TM run on PdPt4LiSb (P4/mmm, No. 123) finished: volume = 16 Å³ per atom
mBEEF run on TaMg2N3 (C2/c, No. 15), -1.5% axial strain in the [010] direction finished: volume = 12 Å³ per atom
DFT-LDA run on B20 cobalt monosilicide, -1% axial strain in the [111] direction finished: volume = 10 Å³ per atom
DFT (PBEsol) run on CoRhCaP2 (I-4m2, No. 119) finished: volume = 14 Å³ per atom
DFT (r2SCAN) run on Cu2Mo (I4/mmm, No. 139) finished: volume = 13 Å³ per atom
DFT (r2SCAN) run on Ni3Pt3TiHf (Fmmm, No. 69) finished: volume = 14 Å³ per atom
DFT (r2SCAN) run on FeLa2LiO6 (R-3, No. 148), under biaxial strain of -2% in the (11-20) plane (remark: not the ground state) finished: volume = 11 Å³ per atom
SevenNet-0 (machine-learned potential) run on ordered Mg0.2Cd0.6Zn0.2S0.6Se0.4 (P1, No. 1), P1 atomic arrangement with 47% mixed pairs finished: volume = 26 Å³ per atom
SevenNet-l3i5 (machine-learned potential) run on In2Sc2La2O (I4/mmm, No. 139) finished: volume = 25 Å³ per atom
DFT (PBEsol) run on Zn2HgBeTe2Se2 (P1, No. 1) finished: volume = 25 Å³ per atom
MACE-MPA-0 (machine-learned potential) run on ordered Mg0.5Cd0.5Ni2Ga (Cmmm, No. 65) finished: volume = 14 Å³ per atom
r2SCAN+D3(BJ) run on C4HN5 (P21/c, No. 14), under biaxial strain of +1.6% in the (010) plane finished: volume = 12 Å³ per atom; vs expt.: unstrained C4HN5 (P21/c): volume = 12.72 Å³/atom (200 K, diffraction)
hybrid DFT (HSE06) run on Mg3HgZnS5 (R3m), +1.5% biaxial strain in the (11-20) plane finished: volume = 23 Å³ per atom
DFT (r2SCAN) run on Fe2Al3 (P-3m1) (remark: not the ground state; doubtful) finished: volume = 15 Å³ per atom
DFT (r2SCAN) run on Sn3P4 (P-43m, No. 215), under biaxial strain of +0.8% in the (111) plane finished: volume = 26 Å³ per atom
DFT (PBEsol) run on Sn2Cu3Pd3 (Pmmm, No. 47) finished: volume = 15 Å³ per atom
DFT (r2SCAN) run on AlGa3N3P (Ima2, No. 46) finished: volume = 13 Å³ per atom
DFT (r2SCAN) run on niobium(II) sulfide (I41md, No. 109) finished: volume = 16 Å³ per atom; vs expt.: NbS (P-6m2): volume = 15.55 Å³/atom (diffraction)
DFT (PBEsol) run on SnHg2S2Te (I4/mmm, No. 139), under 3 GPa finished: volume = 23 Å³ per atom
PET-OMAD-S+D3(BJ) (machine-learned potential) run on VNb2TaO10 (Cm, No. 8), under 6 GPa finished: volume = 12 Å³ per atom
DFT (PBEsol) run on AlCu4Sc5 (P4/mmm, No. 123), +3% axial strain in the [100] direction finished: volume = 17 Å³ per atom
r2SCAN-L run on WGe2 (Fddd) finished: volume = 15 Å³ per atom
Stillinger-Weber (force field) run on Zn3Hg3CdTe7 (R3m, No. 160), under biaxial strain of +1.2% in the (0001) plane finished: volume = 32 Å³ per atom
MACE-MPA-0 (machine-learned potential) run on ordered Sn0.5Ge0.5Si2N4 (Pm, No. 6) finished: volume = 12 Å³ per atom
hybrid DFT (HSE06) run on rocksalt plutonium monoarsenide finished: volume = 26 Å³ per atom
MACE-MPA-0 (machine-learned potential) run on Re2Y2CSi2 (C2/m, No. 12), under 3 GPa finished: volume = 17 Å³ per atom
MACE-MPA-0 (machine-learned potential) run on alpha-PbO2-type magnesium dihydride, -0.8% axial strain in the [010] direction finished: volume = 10 Å³ per atom; vs expt.: unstrained MgH2 (P42/mnm): volume = 10.27 Å³/atom (diffraction)
DFT (r2SCAN) run on ScCuPb (P-62m), -0.8% biaxial strain in the (10-10) plane finished: volume = 20 Å³ per atom
DFT (PBEsol) run on Ni3PtCo2Fe4 (Amm2, No. 38) finished: volume = 11 Å³ per atom
DFT (PBEsol) run on Ti3Co2Si3 (Cmcm) finished: volume = 13 Å³ per atom
DFT (r2SCAN) run on ZnCa2Te3 (Immm, No. 71) finished: volume = 30 Å³ per atom
DFT (r2SCAN) run on Al8Mo3Ti (Pm, No. 6) finished: volume = 16 Å³ per atom